First-principles data

FePbO3 in R-3, rhombohedral / LDA / density of states within about 0.4 eV of the Fermi level: 0.498 states/eV per atom / spin polarisation near the Fermi level: -86.68 % / largest spin moment on one atom: 1.595 μB [measured: FePbO3 (charge-ordered orthorhombic perovskite superstructure, Cmcm): ordered moment 3.8 μB (for Fe, 2 K, neutron powder diffraction)]
(0 1 0)-oriented TiCoP surface in Pnma, orthorhombic, slab thickness = 5.3 Å / PBEsol / work function: 4.40 eV
HfZrFe4 in F-43m, Ru substituting for Fe, 1 in 16 / PBEsol / density of states within about 0.4 eV of the Fermi level: 0.950 states/eV per atom / spin polarisation near the Fermi level: -15.49 % / net spin moment of the cell: 23.27 μB / largest spin moment on one atom: 1.807 μB
(0 1 0)-oriented Mn2TiSe4 surface in Cm, monoclinic, slab thickness = 7.0 Å / r²SCAN / ionization potential: 5.31 eV
CdZn2Se3 in Cc, I substituting for Se (site 3 of 3), 1 in 18 / PBEsol (remark: doubtful) / substitution energy: 1.44 eV
MgCd2HgTe4 in Pm, Ag substituting for Mg, 1 in 4 / PBEsol / calculated widest gap near the Fermi level: 0.379 eV / calculated gap between filled and empty levels: 0.000 eV
MgLa2Zn3Al4 in P-4m2, neutral Mg-on-Al antisite (site 2 of 3), 30-atom cell, from the pure elements / HSE06 (remark: doubtful: it includes the strain energy of another functional's geometry) / formation energy: 0.48 eV
HgTlCl in P4/nmm, (100) surface, 10.9 Å film / TASK / ionization potential: 5.18 eV
(10-11)-oriented CaSn2Bi2 surface in R-3m, rhombohedral, slab thickness = 11.6 Å / SOGGA / density of states within about 0.2 eV of the Fermi level: 0.465 states/eV per atom
(1 0 0)-oriented WRh3 surface in Pmmn, orthorhombic, slab thickness = 4.3 Å / HSE06 / calculated band gap: 0.00 eV
(1 0 0)-oriented ordered Mg0.5Cd0.25Zn0.25O surface in I-42m, tetragonal, slab thickness = 4.7 Å / vdW-DF2 / ionization potential: 6.42 eV
Zr6C2N, (101) slab, t_film ≈ 10 Å, surface ∥ parent {301}_tet, B replacing the outermost C / HSE06 / work function: 3.35 eV
Zr2Zn2GaAl, (11-20) film, about 8 Å thick / AM05 / calculated band gap: 0.00 eV
ordered ScZrFeSi0.5Ge1.5 in Cm, monoclinic / HSE12s / volume: 16.5 Å³/atom
HfZr3O in R-3m, rhombohedral, N dopant on an O site (N_O), 1/7 substitution / HSE12 / density of states within about 0.4 eV of the Fermi level: 0.528 states/eV per atom
β-Y2Si2O7 in C2/m, monoclinic, Ba dopant on an Y site (Ba_Y), 1/6 substitution / BLYP / net spin moment of the cell: 0.992 μB / largest spin moment on one atom: 0.217 μB